Calculated properties

Q: What does MACE-MPA-0 (machine-learned potential) give for the W2TiVO8 (010) surface [Cmmm] (10.3-Å-thick slab)?
A: The surface energy is 0.56 J/m2.

Task: estimate the PBE+U result for the ferric oxide (0001) surface [R-3c] (8.8-Å-thick slab).
Answer: net moment 1.80 μB/atom

Task: estimate the MS2 result for the antifluorite lithium selenide (110) surface [Fm-3m] (17.0-Å-thick slab) (remark: doubtful: it includes the strain energy of another functional's geometry).
Answer: surface energy 0.49 J/m2

Task: estimate the r2SCAN meta-GGA result for a neutral Se monovacancy in a sheet of gallium selenide (36-atom supercell, Se-rich conditions).
Answer: defect formation energy 3.15 eV

As measured, W0.5Mo0.5S2 (alloy, P63/mmc) has a band gap of 1.4 eV (photoluminescence at ambient conditions).
Task: estimate the PBE0@PBE result for ordered W0.5Mo0.5S2 [Pmma].
Answer: calculated band gap 1.94 eV

Task: estimate the r2SCAN meta-GGA result for LaY3O6 [P3m1].
Answer: volume 14.3 Å³/atom

Task: estimate the HSE06@PBE result for the (001) facet of lithium hexafluoroplatinate(IV) [P42/mnm] (18.3-Å-thick slab).
Answer: ionization energy 8.53 eV

Q: What does DFT (PBE) give for a Se-for-P substitution (site 2 of 2) in Ti2P [P31m] (1 out of 9) (remark: doubtful)?
A: The density of states within about 0.4 eV of the Fermi level is 0.798 states/eV per atom.

Q: What does PET-MAD-S 1.6+D3(BJ) (machine-learned potential) give for ordered Bi2Te1.5Se1.5 [R-3m]?
A: The bulk modulus is 33 GPa.

Task: estimate the PBE+D3(BJ) result for a P-for-Se substitution in β-gold monoselenide (1 out of 18).
Answer: density of states within about 0.4 eV of the Fermi level 0.231 states/eV per atom

Task: estimate the r2SCAN meta-GGA result for the LuOs2Si2 (100) surface [I4/mmm] (4.1-Å-thick slab) (remark: doubtful: it includes the strain energy of another functional's geometry).
Answer: surface energy 2.52 J/m2

Task: estimate the SCAN result for Na2LiN3C3O3 [Cm].
Answer: hole mass (harmonic mean over directions) 2.478 m_e